First-principles data

PBEsol gives Y3Hf2ZrP6 (yttrium hafnium zirconium phosphide) (space group C2/m) a calculated band gap of 0.00 eV.

HSE06 gives φ-AgIn2 (-2% biaxial strain in the (001) plane) a calculated band gap of 0.00 eV. When unstrained AgIn2 (C16, I4/mcm) is measured, the band gap is 0 eV (a metal, no gap).

r²SCAN+SOC predicts that ordered In0.2Al0.8As0.4P0.6 (space group R3m) has a calculated band gap of 1.55 eV.

HSE03 predicts that W2VSi2Ge (space group Cmmm) has a calculated band gap of 0.00 eV.

DD-RSH-CAM predicts that 3R-MoSe2 (+1.2% biaxial strain in the (0001) plane) has a calculated band gap of 1.22 eV. In the lab, MoSe2 (3-layer polytype, R3m) shows an optical gap of 1.51 eV (nanostructure, 2 layers, photoluminescence).

r²SCAN-L gives Ca2GaSi (calcium gallium silicide) (space group Amm2) a calculated band gap of 0.00 eV.

LDA gives Ca3BSbO3 (space group P63/mmc) a calculated band gap of 2.07 eV.

HSE06 gives AgAuCuNbTe4 (space group P222) a calculated band gap of 1.43 eV.

LC-ωPBE predicts that ordered ZrTa0.5Nb2.5S6 (space group P1) has a calculated band gap of 5.65 eV.

evGW@r²SCAN gives BaTa2As2O11 (space group R-3m) (+2.4% biaxial strain in the (11-20) plane) a calculated band gap of 5.53 eV.

HISS predicts that GaPGeS (space group P3m1) has a calculated band gap of 1.86 eV.

HSE06+D3 gives GaBrI2 (space group P-1) (at 4 GPa) a calculated band gap of 2.44 eV.

HSE06 predicts that TaRh2B4 (tantalum rhodium boride) (space group Immm) (+1.5% uniaxial strain along [001]) has a calculated band gap of 0.00 eV.

HISS gives LiSrCuCl6 (lithium strontium copper chloride) (space group P312) a calculated band gap of 2.01 eV.

PBEsol gives Hf2ZrNbN4 (hafnium zirconium niobium nitride) (space group P-6m2) a calculated band gap of 0.00 eV.

HSEsol predicts that ordered PtS0.6SeTe0.4 (space group P3m1) (-2% biaxial strain in the (0001) plane) has a calculated band gap of 0.00 eV.

r²SCAN predicts that YFe2GeSi (space group I4mm) (remark: doubtful: it relaxed to a cell whose proportions differ from the given one's by over 8%) has a calculated band gap of 0.00 eV.

DSH gives half-Heusler TiPtGe (+2% uniaxial strain along [001]) a calculated band gap of 1.29 eV.

r²SCAN+rVV10 gives SnH3Cl (space group Cmc21) (at 4 GPa) a calculated band gap of 4.62 eV.

RS-DDH predicts that ilmenite CdSnO3 (space group R-3) (+2.4% biaxial strain in the (10-10) plane, other dimensions held) has a calculated band gap of 2.99 eV. In the lab, unstrained CdSnO3 (ilmenite, R-3) shows a band gap of 3.07 eV.

r²SCAN+D3(BJ)-ATM gives hexagonal LiO (+4.5% shear strain between [0001] and [11-20]) a calculated band gap of 2.87 eV. Experimentally, unstrained LiO (P63/mmc) has an optical gap of 3.0 eV (powder, 295 K, UV/Vis diffuse reflectance).

PBEsol+DMFT predicts that Cs2RbRhF6 (cesium rubidium rhodium fluoride) (space group R-3) (+1.5% shear strain between [11-20] and [0001]) has a calculated band gap of 3.56 eV.

MS2 gives the W-Mo-Ru-Pt compound WMoRuPt (space group Pmmm) a calculated band gap of 0.00 eV.

HISS predicts that MoSiGe (space group P3212) (+1.5% biaxial strain in the (0001) plane, other dimensions held) has a calculated band gap of 0.64 eV.

HSE06 gives BaZn2BiP (space group F222) a calculated band gap of 0.00 eV.

vdW-DF2 gives the Ti-Pd compound TiPd2 (space group I4/mmm) (+3% uniaxial strain along [100]) a calculated band gap of 0.00 eV.

HSE12s gives Ga5N4As (space group I-4m2) a calculated band gap of 0.00 eV.

r²SCAN predicts that defect stannite ZnGa2S4 has a calculated band gap of 2.49 eV.

PBEsol gives Y2AsTe (space group R-3m) (on the lattice of Sc2AsTe) a calculated band gap of 0.00 eV.

evGW0@PBEsol gives HfO2 (space group Pmn21) (+2.25% shear strain between [100] and [010]) a calculated band gap of 5.81 eV. As measured, unstrained HfO2 (phase not stated) has a band gap of 5.8 eV.

evGW0@PBEsol gives ordered In0.5Al0.25Ga0.25S (space group C2) a calculated band gap of 1.04 eV.

HSE06 predicts that KMg2Cd2Sb3 (potassium magnesium cadmium antimonide) (space group R-3m) has a calculated band gap of 0.80 eV.